Simulation summary

orthorhombic Ba5In4Te4S7 (space group Imm2, No. 44) by r2SCAN meta-GGA -> electronic band gap at the r2SCAN level without SOC 1.68 eV; vs experimental value: band gap = 2.13 eV (optical absorption edge)
rhombohedral Sc6SeO12 (space group R-3, No. 148) by r2SCAN meta-GGA -> electronic band gap at the r2SCAN level without SOC 3.35 eV